First-principles data

We ran r²SCAN on L21 AlCu2Hf and found that its volume is 14.6 Å³/atom. When AlCuTi2 (No. 156) is calculated with PBE+rVV10L, the density of states within about 0.2 eV of the Fermi level is 0.582 states/eV per atom and the mean Fermi velocity is 2.650 10⁵ m/s. We ran PBEsol on rock-salt SY (No. 225) (+1.6% (001) biaxial strain, out-of-plane dimension fixed) and found that its density of states within about 0.2 eV of the Fermi level is 0.452 states/eV per atom, its mean Fermi velocity is 8.719 10⁵ m/s, its Drude plasma energy (mean over directions) is 6.770 eV, its Drude plasma energy (in the basal plane) is 6.724 eV, its Drude plasma energy (along c) is 6.860 eV and its resistivity times mean free path, ρλ (mean over directions) is 9.996 10⁻¹⁶ Ω m². We ran MACE-MPA-0 (machine-learned potential) on body-centered cubic Nb and found that its volume is 18.2 Å³/atom. As measured, Nb (Im-3m) has a volume of 17.98 Å³/atom (diffraction).